W2N3 (P63/mmc): calculated and measured properties

Lattice constant c. Calculations give 15.49 Å with rVV10, 15.38 Å with r2SCAN+D3(BJ) and 15.37 Å with r2SCAN+rVV10. Measurements give 15.286 Å.

Lattice constant a. Calculations give 2.889 Å with r2SCAN+rVV10, 2.888 Å with r2SCAN+D3(BJ) and 2.934 Å with rVV10. Experiment gives 2.89 Å.